First-principles data

Compound  Space group  observed  Functional  Volume [Å³ per atom]
FePt<sub>3</sub>  I4/mmm  FePt3 (Pm-3m): volume = 14.42 Å³/atom (diffraction)  SevenNet-l3i5 (machine-learned potential)  15
HgPb<sub>3</sub>S<sub>3</sub>Se  Pmmm  -  PET-OMAD-S (machine-learned potential)  25